Computed values

According to r²SCAN, cubic TaTi2Tl (Fm-3m, no. 225) has a volume of 18.2 A^3/atom.

At the r²SCAN+rVV10 level, triclinic Ga2O11Si4 (P-1, no. 2) shows a volume of 13.4 A^3/atom.

At the r²SCAN level, cubic CoGeSi (F-43m, no. 216) shows a volume of 13.5 A^3/atom.

Measurements on O3Ti2 (R-3c) find a volume of 10.44 Å³/atom (diffraction). According to r²SCAN, Th2S3-type O3Ti2 has a volume of 9.0 A^3/atom.

At the r²SCAN+rVV10 level, rhombohedral AlCdSbTe (R3m, no. 160) shows a volume of 31.6 A^3/atom.

According to optB86b-vdW, trigonal Ge2Te3 (P-31m, no. 162) has a volume of 29.4 A^3/atom.

At the HSE06+D3 level, rhombohedral AlCdSbSe (R3m, no. 160) shows a volume of 27.8 A^3/atom.

At the r²SCAN level, monoclinic BCa2N (P21/c, no. 14) shows a volume of 18.9 A^3/atom.

Experiment gives K3BS3 (P21/c) a volume of 25.76 Å³/atom (diffraction). According to HSE06, K3BS3 (P21/c) has a volume of 27.5 A^3/atom.

When O4SrTl2 (Pnma) is measured, the volume is 14.27 Å³/atom (diffraction). At the r²SCAN+rVV10 level, orthorhombic O4SrTl2 (Pnma, no. 62) shows a volume of 14.4 A^3/atom.

Measurements on CaGeO3 (P-1) find a volume of 14.31 Å³/atom (diffraction). According to r²SCAN, triclinic CaGeO3 (P-1, no. 2) has a volume of 13.5 A^3/atom.

According to r²SCAN+U, monoclinic HfO4Ti (P2/c, no. 13) has a volume of 10.5 A^3/atom.